Computed values

At the DFT (PBE) level, a 2D sheet of MoSSe (in-plane strain: +1%, biaxial) (remark: without LO-TO splitting) shows a maximum zone-center phonon frequency (no LO-TO splitting) of 424 cm-1. According to DFT (PBEsol), Au2AgSn (P-6m2) has an average volume per atom of 21.1 Å³/atom. According to WC+SOC, simple cubic tin (at 0.5 GPa) has a density of electronic states g(E) within roughly 0.4 eV on either side of the Fermi level of 0.571 states/eV per atom. According to DFT-LDA, nickel monosilicide (Pnma) (fixed PdSi cell) has a mean NN distance of 2.372 angstrom and a Ni-site bond length averaged over the 10 nearest neighbours of 2.639 angstrom. According to GW (G₀W₀@PBE), WSTe (R3m) has a theoretical Eg^dir of 2.031 eV. According to MEAM (force field), FeCoNi6 (R-3m) has an elastic stiffness c11 of 309.6 GPa, an elastic stiffness c12 of 147.6 GPa, an elastic stiffness c13 of 83.25 GPa, an elastic stiffness c33 of 371.1 GPa and an elastic stiffness c44 of 20.72 GPa. At the DFT (PBE) level, a sheet of In2Te3 (on the lattice of Sb2Te3) (remark: without LO-TO splitting) shows a maximum zone-center phonon frequency (no LO-TO splitting) of 146 cm-1. According to PBE0@PBE, a 2D sheet of ordered PbS0.5Se0.5 (remark: doubtful) has an electron affinity χ of 2.51 eV. At the PET-MAD-S 1.6 (machine-learned potential) level, HT-clinoenstatite magnesium metasilicate ((001) biaxial strain, ε = -1.5%) shows an average volume per atom of 10.6 Å³/atom. Measurements on unstrained MgSiO3 (Pbca) find a volume of 10.41 Å³/atom (diffraction). At the rigid-ion Morse (force field) level, Sn2GeSiO8 (I-4) ((110) biaxial strain, ε = +0.8%) shows an E_strain of 0.346 meV atom⁻¹ and an avg. in-plane stress (+ = tension) of 1.211 GPa. At the PET-OMat-S (machine-learned potential) level, InGaAl2Sb4 (P1) (54% unlike-species pairs, Cm ordering) shows a total energy with respect to the Cm configuration with 46% unlike-atom pairs of 0.716 meV atom⁻¹. At the rVV10 level, ReMo3S4Te4 (P3m1) shows an E_form of -0.39 eV per atom.